Calculated properties

monoclinic C₂H₆O₆ (No. 14) / r²SCAN+D3(BJ) / a: 5.801 angstrom / lattice constant b: 3.450 angstrom / c: 11.57 angstrom / crystal density: 1.869 g/cm^3 / mean nearest-neighbour (NN) spacing: 1.123 angstrom / interaxial angle β in the conventional cell: 104.7 degrees; vs measured: a = 6.121, c = 11.89 Å (298 K, powder X-ray diffraction, on the paper's own axes)
trigonal Ga1 In6 N8 Sc1 (No. 156) / SevenNet-0+D3(BJ) (machine-learned potential) / arithmetic mean of the Voigt and Reuss shear moduli: 47.35 GPa / aggregate Young's modulus Y (VRH): 126.7 GPa / c11: 199.0 GPa / c12: 104.4 GPa / c13: 89.48 GPa / c33: 210.6 GPa
monoclinic Al1 B1 N1 P1 (No. 12), at p = 10 GPa / mBJ / harmonic mean of the directional hole effective masses: 0.632 mₑ
tetragonal Ge1 Si1 (No. 115), biaxially strained by +1% in the (100) plane / B3LYP / theoretical band-gap energy: 1.60 eV; vs measured: Si0.5Ge0.5 (alloy, amorphous): optical gap = 1.43 eV (film, hydrogenated a-Si,Ge:H, about 50 at.% Ge, magnetron sputtered, Tauc plot)
trigonal C2 Cs1 Pd1 Rb1 (No. 156) / GGA-PBEsol / theoretical band-gap energy: 1.64 eV
trigonal La1 O6 Os1 Sb1 (No. 149) / GGA-PBEsol / c44: 57.97 GPa / largest on-site spin moment: 1.509 μB / VRH Poisson's ratio: 0.337 / isotropic aggregate VP: 5.329 km/s / transverse acoustic velocity vT in polycrystalline form: 2.644 km/s / Debye characteristic temperature from elastic data: 366.9 K
NiIr7 (I4/mmm) / GGA-PBEsol / theoretical band-gap energy: 0.00 eV
rhombohedral Al2 Bi1 Sb1 (No. 166) / HSE (remark: without LO-TO splitting) / highest-frequency Γ mode without LO–TO splitting: 241 1/cm
tetragonal Mn1 Ni12 Pd3 (No. 123) / HSE / theoretical band-gap energy: 0.00 eV
tetragonal As1 Cs1 K2 O4 (No. 121) / MACE-MPA-0 (machine-learned potential) / enthalpy of formation: -1.81 eV per atom
monoclinic As3 Ga7 P2 Sb2 (No. 8), at p = 2 GPa / r²SCAN / strong-absorption onset (α = 10 μm⁻¹): 2.188 eV / power reflection coefficient at 589 nm: 37.67 % / real part of the complex refractive index at 589 nm: 4.142 / k at 589 nm: 0.375 / real part of the complex refractive index at 193 nm: 1.246 / k at 193 nm: 2.715
cubic Lu1 Ni1 Zn4 (No. 216) / LDA / average DOS within approximately ±0.2 eV of the Fermi level: 0.604 states/eV per atom
AgPb2As3 (Cc) / PET-OMat-S (machine-learned potential) / lowest q = 0 optical phonon frequency ν_opt (minus sign if imaginary): 24.89 1/cm
triclinic F2 K1 O8 Rb1 Se2 (No. 1), biaxially strained by -3% in the (010) plane / HSE / theoretical band-gap energy: 5.68 eV
tetragonal Cl5 Hf2 O1 (No. 139), biaxially strained by -2% in the (001) plane / GGA-PBEsol / volume: 25.9 Å³/atom
cubic Bi1 Li3 O4 (No. 217) / GW (G0W0@r²SCAN) / strong-absorption onset (α = 10 μm⁻¹): 3.681 eV / power reflection coefficient at 589 nm: 11.31 % / real part of the complex refractive index at 589 nm: 2.013 / k at 589 nm: 0.000 / real part of the complex refractive index at 193 nm: 1.749 / k at 193 nm: 0.507
monoclinic sodium antimony disulfide (NaSbS₂) (No. 12), biaxially strained by +1.5% in the (001) plane / PET-OMAD-S (machine-learned potential) / volume: 23.0 Å³/atom; vs measured: unstrained NaSbS2 (P-1): volume = 23.95 Å³/atom (diffraction)
tetragonal Ru3 Ta8 Zn1 (No. 123), at p = 12 GPa / HSE / volume: 15.7 Å³/atom
tetragonal Br1 Ca3 Cl2 Sb1 (No. 123) / BLYP / incompressibility: 30 GPa
monoclinic Cd1 Mg2 S4 Zn1 (No. 8), at p = 3 GPa / r²SCAN / conduction-band effective mass: 0.22 mₑ
Mg3SnSi2O8 (C2/m), +2% biaxial strain in the (100) plane / HSE / longest O–neighbour distance in the first coordination sphere: 1.665 angstrom / strain perpendicular to the (100) plane: -2.571 %
TiZrO4 (C2/m), +3% uniaxial strain along [001], other dimensions held / HSE / theoretical band-gap energy: 4.64 eV; vs measured: unstrained TiZrO4 (alloy, Pbcn): band gap = 3.65 eV (diffuse reflectance at room temperature)
cubic Br6 Ti1 Y1 (No. 225) / SCAN+rVV10 / magnetic moment per atom: 0.12 Bohr magnetons per atom
cubic Al1 Ru1 S6 Sr2 (No. 225) / r²SCAN / average DOS within approximately ±0.2 eV of the Fermi level: 0.929 states/eV per atom